{"formula": "Cs2PdH4", "sg": "P42/mnm", "xc": "PBEsol+DMFT", "largest persistent d-electron local moment in the paramagnet [Bohr magnetons]": 0.008, "largest equal-time local magnetic moment of any d shell [Bohr magnetons]": 0.658}
{"formula": "LaScZn₂", "sg": "Fm-3m", "xc": "PBEsol", "K_0 [GPa]": 64}
{"formula": "C16 NiZr₂", "sg": "I4/mcm", "xc": "PBEsol", "remark": "without LO-TO splitting", "highest-frequency Γ mode without LO–TO splitting [cm^-1]": 226}
{"formula": "Ga₂H₆Sr", "sg": "R3m", "xc": "LDA+SOC", "calculated E_g (direct) [eV]": 2.223}
{"formula": "AlO₃Y", "sg": "Imma", "xc": "HSE06+BSE", "refractive index at 589 nm including excitonic effects": 2.066, "experiment": "AlO3Y (Pnma): refractive index = 1.96"}
{"formula": "PtNiCuAl3", "sg": "Amm2", "xc": "HSE06", "calculated VBM–CBM gap [eV]": 0.00}
{"formula": "InLiPdZr", "sg": "F-43m", "xc": "SevenNet-l3i5 (machine-learned potential)", "K_0 [GPa]": 107}
{"formula": "O₈Pb₃Si", "sg": "Cmmm", "xc": "PBEsol", "remark": "without LO-TO splitting", "highest-frequency Γ mode without LO–TO splitting [cm^-1]": 694}
{"formula": "Br₄Cl₂Li₂Re", "sg": "P-1", "xc": "r²SCAN+rVV10", "remark": "not the ground state", "density ρ [g cm⁻³]": 4.509, "⟨d_NN⟩ [angstrom]": 2.475, "lattice constant a [angstrom]": 6.410, "b [angstrom]": 6.439, "lattice constant c [angstrom]": 7.078, "average distance between Cl and its 3 nearest neighbours [angstrom]": 2.481}
{"formula": "K₂LiP", "sg": "R3m", "xc": "optB88-vdW", "remark": "doubtful: it relaxed to a cell whose proportions differ from the given one's by over 8%; without LO-TO splitting", "highest-frequency Γ mode without LO–TO splitting [cm^-1]": 296}
{"formula": "GeSSeSn", "sg": "Cm", "xc": "r2SCAN", "remark": "doubtful: it relaxed to a cell whose proportions differ from the given one's by over 8%", "polycrystalline transverse sound velocity [km s⁻¹]": 1.673, "Debye characteristic temperature from elastic data [K]": 187.3}
{"formula": "AlAsIn₂P₂", "sg": "Cm", "case": "at 1 GPa", "xc": "HSE06", "longest In–neighbour distance in the first coordination sphere [angstrom]": 2.651, "volume change [%]": -1.356}
{"formula": "BiRhSe", "sg": "P2₁3", "xc": "HISS", "average volume per atom [A^3/atom]": 20.7}
{"formula": "As₂La", "sg": "P2₁/m", "xc": "AM05", "average volume per atom [A^3/atom]": 23.8, "experiment": "As2La (Cc): volume = 24.90 Å³/atom (295 K, diffraction)"}
{"formula": "Sc3Zr", "sg": "P4/mmm", "xc": "SCAN+rVV10", "average volume per atom [A^3/atom]": 24.1}
{"formula": "Mg4SnSe2Te3", "sg": "R3m", "case": "-2% biaxial strain in the (0001) plane", "xc": "r2SCAN", "lattice constant a [angstrom]": 4.046, "lattice constant c [angstrom]": 51.98, "density ρ [g cm⁻³]": 5.115, "⟨d_NN⟩ [angstrom]": 2.878, "minimum first-shell coordination distance d_min of Te [angstrom]": 2.912, "longest Te–neighbour distance in the first coordination sphere [angstrom]": 3.126}
{"formula": "MoZr₃", "sg": "P4/nmm", "xc": "r2SCAN", "calculated VBM–CBM gap [eV]": 0.00}
{"formula": "Mg2Hg4SeS5", "sg": "Cm", "xc": "rSCAN", "remark": "doubtful: it includes the strain energy of another functional's geometry", "mixing enthalpy with respect to Imm2 MgHg₂S₃ and Imm2 MgHg₂Se₃ [meV/atom]": 7.332}
{"formula": "AgLuSe₂", "sg": "P2/m", "xc": "r2SCAN", "effective mass of electrons [m_e]": 0.21}
{"formula": "Cs2AgBiCl6 double perovskite", "sg": "Fm-3m", "case": "-0.8% biaxial strain in the (001) plane", "xc": "PBEsol", "energy difference ΔE with respect to the unstrained lattice [meV/atom]": 0.661, "mean in-plane stress σ_∥ (positive = tensile) [GPa]": -0.447}
{"formula": "DyNaS₂", "sg": "R-3m", "xc": "MACE-MPA-0 (machine-learned potential)", "remark": "without LO-TO splitting", "highest-frequency Γ mode without LO–TO splitting [cm^-1]": 262}
{"formula": "N₃Ti₄", "sg": "R-3m", "xc": "PET-MAD-S 1.6 (machine-learned potential)", "remark": "doubtful: the cell is unstable against strain in DFT", "K_0 [GPa]": 209}
{"formula": "CuAl3N2S2", "sg": "P-4m2", "xc": "PBEsol", "elastic stiffness constant C33 [GPa]": 154.2, "elastic stiffness constant C44 [GPa]": 68.91, "Poisson's ratio from the Hill-averaged bulk and shear moduli": 0.317, "longitudinal wave speed c_L in a polycrystal [km s⁻¹]": 7.677, "polycrystalline transverse sound velocity [km s⁻¹]": 3.975, "Debye characteristic temperature from elastic data [K]": 551.9}
{"formula": "CaCdCl₂F₂", "sg": "P2/m", "xc": "rVV10", "effective mass of electrons [m_e]": 0.46}